Calculated properties

## Mg6Cd2Zn4Te3S9 [Pm]
TM results
remark: doubtful: it includes the strain energy of another functional's geometry
ΔHf: -0.88 eV atom⁻¹

## Pt8Pd [I4/mmm]
PBEsol results
ΔHf: -0.01 eV atom⁻¹

## In3AlAs4 [#156]
PBEsol results
ΔHf: -0.23 eV atom⁻¹

## Zr5C2N3 [#139]
r2SCAN results
ΔHf: -1.62 eV atom⁻¹

## Ag2ZnSiS4 [#31]
LDA results
remark: doubtful: it includes the strain energy of another functional's geometry
ΔHf: -0.53 eV atom⁻¹

## MoPt2Cu [#123]
r2SCAN results
ΔHf: -0.30 eV atom⁻¹

## SnS [#129]
MACE-MPA-0 (machine-learned potential) results
ΔHf: -0.40 eV atom⁻¹
experiment: SnS (Pnma): formation enthalpy -100 kJ/mol (298 K)

## TaTi4Nb4 [#42]
PET-MAD-S 1.6 (machine-learned potential) results
ΔHf: 0.07 eV atom⁻¹

## Nb3Te2 [#139]
r2SCAN+rVV10 results
remark: doubtful: it includes the strain energy of another functional's geometry
ΔHf: -0.41 eV atom⁻¹

## Nb2Mo3S7Se3 [#8]
rVV10 results
ΔHf: -0.94 eV atom⁻¹

## Nb6Ag3Hg [Amm2]
PBEsol results
ΔHf: 0.06 eV atom⁻¹

## Co3NiSe4S4 [#12]
rVV10 results
ΔHf: -0.36 eV atom⁻¹

## Ti4S6TeSe [#8]
HSE06+D3(BJ) results
remark: doubtful: it includes the strain energy of another functional's geometry
ΔHf: -1.41 eV atom⁻¹

## Ti3Nb2Ru5 [#123]
HSE06 results
remark: doubtful: it includes the strain energy of another functional's geometry
ΔHf: -0.75 eV atom⁻¹

## CdZnS2 [Pmn21]
HSE06 results
ΔHf: -0.86 eV atom⁻¹

## Sc2Zr2Se5S [#6]
LDA results
remark: doubtful: it includes the strain energy of another functional's geometry
ΔHf: -1.62 eV atom⁻¹

## Ti2NbVO8 [#44]
LDA results
remark: doubtful: it includes the strain energy of another functional's geometry
ΔHf: -3.21 eV atom⁻¹

## MgZrNi2 [#38]
r2SCAN results
ΔHf: -0.24 eV atom⁻¹

## Zr2IrCo [#63]
MACE-MPA-0 (machine-learned potential) results
ΔHf: -0.55 eV atom⁻¹

## BaCaPb [#62]
PBEsol results
ΔHf: -0.63 eV atom⁻¹

## Ag6Cu [#71]
r2SCAN+SOC results
remark: doubtful: it includes the strain energy of another functional's geometry
ΔHf: 0.05 eV atom⁻¹

## Mo3WSe6S2 [#8]
MACE-MPA-0+D3(BJ) (machine-learned potential) results
ΔHf: -0.74 eV atom⁻¹

## LaSb2 [#14]
PBEsol results
ΔHf: -0.90 eV atom⁻¹
experiment: LaSb2 (Cmce): formation enthalpy -276 kJ/mol (300 K, direct-reaction isoperibol calorimetry)

## BaSi4O9 [P-6c2]
OFR2 results
remark: doubtful: it includes the strain energy of another functional's geometry
ΔHf: -2.87 eV atom⁻¹

## CsKZnSn [#40]
PET-OMAD-S (machine-learned potential) results
ΔHf: -0.16 eV atom⁻¹

## BaSrZn2Sn2 [P-3m1]
r2SCAN+SOC results
remark: doubtful: it includes the strain energy of another functional's geometry
ΔHf: -0.63 eV atom⁻¹

## SnGeBi4Se8 [Cm]
LDA results
ΔHf: -0.30 eV atom⁻¹

## LaBiPbSnO6 [#146]
r2SCAN results
ΔHf: -2.02 eV atom⁻¹

## Pb2Cd2Sn4TeS7 [#8]
r2SCAN results
remark: doubtful: it includes the strain energy of another functional's geometry
ΔHf: -0.48 eV atom⁻¹

## HfTaSnSe6 [#8], ultrathin sheet, 1-layer
PET-OMAD-S (machine-learned potential) results
remark: doubtful: it includes the strain energy of another functional's geometry
ΔHf: -0.78 eV atom⁻¹

## Sr3In2As4 [#12]
rev-vdW-DF2 results
remark: doubtful: it includes the strain energy of another functional's geometry
ΔHf: -0.81 eV atom⁻¹

## Cu3AgHf2P4 [Cm]
PBEsol results
ΔHf: -0.57 eV atom⁻¹